{"formula": "rhombohedral LaO6Y3", "sg": "R3", "xc": "GGA-PBE", "mean electron effective mass [m_e]": 0.57}
{"formula": "SSb8Se6Te5", "case": "2D sheet, biaxially strained in plane by +3%", "xc": "PBE+D3(BJ)", "calculated smallest direct gap [eV]": 0.678}
{"formula": "MgCr3Fe2O8", "sg": "Cm", "xc": "r²SCAN", "calculated gap between filled and empty bands at the mesh's k-points, which can be wider than the band gap (0 if under 0.1 eV) [eV]": 0.13}
{"formula": "cubic BaTiO3", "sg": "Pm-3m", "xc": "GGA-PBE", "remark": "doubtful", "hole mass (harmonic mean over directions) [m_e]": 1.179}
{"formula": "orthorhombic BaCaO6Ti2", "sg": "Pmm2", "xc": "GGA-PBE", "hole mass (harmonic mean over directions) [m_e]": 1.198}
{"formula": "monoclinic GePdPt7Si7", "sg": "Pm", "case": "+1% equibiaxial strain in (001)", "xc": "PET-MAD-S 1.6 (machine-learned potential)", "energy relative to the unstrained cell [meV/atom]": 2.115, "mean in-plane stress, positive in tension [GPa]": 2.188}
{"formula": "orthorhombic CaGe2HfMg", "sg": "Cmmm", "xc": "MACE-MPA-0 (machine-learned potential)", "shear modulus (Hill average) [GPa]": 49.60, "Young's modulus (Hill average) [GPa]": 122.9}
{"formula": "L12 FePd3", "xc": "GGA-PBEsol", "elastic constant C12 [GPa]": 167.5, "elastic constant C44 [GPa]": 108.3, "largest spin moment on one atom [μB]": 3.248, "Poisson's ratio (Hill average)": 0.327, "longitudinal speed of sound in a polycrystal [km/s]": 5.223, "transverse speed of sound in a polycrystal [km/s]": 2.649, "experiment": "C44 90 GPa (L12 ordered (Cu3Au type), 80 K), ordered moment 3 μB (Cu3Au (L1_2) type, ordered, for Fe, extrapolated to 0 K, neutron diffraction and magnetization)"}
{"formula": "hexagonal MoRu", "sg": "P-6m2", "case": "+1.2% equibiaxial strain in (0001)", "xc": "r2SCAN+SOC", "volume [Å³/atom]": 14.8}
{"formula": "rhombohedral C2NbSi", "sg": "R3m", "xc": "MACE-MPA-0 (machine-learned potential)", "volume [Å³/atom]": 12.7}
{"formula": "tetragonal Ge5Si4Sn", "sg": "I-4m2", "case": "+1.5% equibiaxial strain in (001)", "xc": "r²SCAN", "mean electron effective mass [m_e]": 0.28}
{"formula": "FH6PSi", "case": "2D sheet", "xc": "GGA-PBEsol", "remark": "doubtful", "ionization energy [eV]": 7.25}